| Crystal | Symmetry | System | Method | Remark | Result | lab value |
|---|---|---|---|---|---|---|
| (112̄0) Hg₂CdS₃ surface | P3m1, No. 156 | 8.3 Å film | DFT-LDA | - | ionization potential 5.78 eV | - |
| VMnSi₂ | P2₁, No. 4 | - | GGA-PBE | doubtful: it includes the strain energy of another functional's geometry | formation energy -0.42 eV/atom | - |
| (100) GaIn₄PAs₄ surface | I4̄m2, No. 119 | 4.2 Å film | GGA-PBEsol | - | mean distance to the nearest neighbour 2.513 Å; distance between the film's outermost nuclei 2.984 Å; shortest distance between two atoms 2.404 Å | - |
| BiSnSbTe₄ | C2/m, No. 12 | two-dimensional structure, 2 layers | r2SCAN+rVV10 | - | ionization potential 4.93 eV | - |
| monoclinic TaLaO₄ | - | - | HSE06@PBE | - | calculated widest gap near the Fermi level 5.333 eV; calculated gap between filled and empty levels 5.333 eV | - |
| BiSbBr₆ | R3, No. 146 | two-dimensional structure, 1 layer | PET-OMAD-S+D3(BJ) (machine-learned potential) | - | formation energy -0.83 eV/atom | - |
| C54 TiSi₂ | - | - | PET-OMat-S (machine-learned potential) | - | volume 14.1 Å³/atom | volume = 14.14 Å³/atom (diffraction) |
| TiLi₂F₆ | P4₂/mnm, No. 136 | - | DFT-LDA | - | calculated smallest direct gap 4.606 eV | - |
| AlInNSb | P3m1, No. 156 | neutral Sb on the Al site, 36-atom cell, from the pure elements | GGA-PBE | doubtful: it includes the strain energy of another functional's geometry | formation energy 2.53 eV | - |
| PdSi | P2₁3, No. 198 | As dopant on a Si site, 1 in 16 | optB88-vdW | - | density of states within about 0.4 eV of the Fermi level 0.363 states/eV per atom | - |
| AsSbCl3I3 | - | sheet | GGA-PBE | doubtful | ionization potential 6.92 eV | - |
| CsK4 | C2/m | (010) surface, 14.7 Å film | optB86b-vdW | doubtful: it includes the strain energy of another functional's geometry | surface energy 0.13 J/m2 | - |
| (110) Al₂NiRu surface | P4/mmm, No. 123 | 12.6 Å film | r²SCAN | - | surface energy 2.15 J/m2 | - |
| Mg₂GeO₄ | I4̄2d, No. 122 | - | GGA-PBEsol | - | static dielectric constant 9.7 | - |
| (0001) HfCu₂P₂ surface | P3̄m1, No. 164 | 6.1 Å film | GGA-PBEsol | doubtful | work function 4.25 eV | - |
| (110) half-Heusler PtMgSb surface | F4̄3m, No. 216 | 9.0 Å film | GGA-PBEsol | - | work function 4.16 eV | - |
| RuCuAl4 | I422 | (100) surface, 11.9 Å film | GGA-PBEsol | - | surface energy 1.83 J/m2 | - |
| GaInS₃ | R3c, No. 161 | - | PET-OMat-S (machine-learned potential) | - | volume 20.8 Å³/atom | - |
| Al4P3As | R3m | - | r²SCAN | doubtful: it includes the strain energy of another functional's geometry | formation energy -0.71 eV/atom | - |
| Nb2C | Pnma | (100) surface, 10.9 Å film | GGA-PBE | - | density of states within about 0.2 eV of the Fermi level 0.693 states/eV per atom | - |
| O3-NaScO2 | R-3m | (11-20) surface, 9.4 Å film | GGA-PBEsol | - | mean distance to the nearest neighbour 2.103 Å; distance between the film's outermost nuclei 7.946 Å; shortest distance between two atoms 1.975 Å | - |
| Ga₃In₂As₅ | C2, No. 5 | - | vdW-DF | - | formation energy -0.32 eV/atom | - |
| CaCu5-type Ni₅La | - | - | r²SCAN | doubtful: it includes the strain energy of another functional's geometry | formation energy -0.25 eV/atom | formation enthalpy = -161.4 kJ/mol (298 K, Al solution calorimetry) |
| CdCu₂SiSe₄ | I4̄, No. 82 | neutral missing Cd atom, 32-atom cell | GGA-PBEsol | - | calculated widest gap near the Fermi level 0.634 eV; calculated gap between filled and empty levels 0.000 eV | - |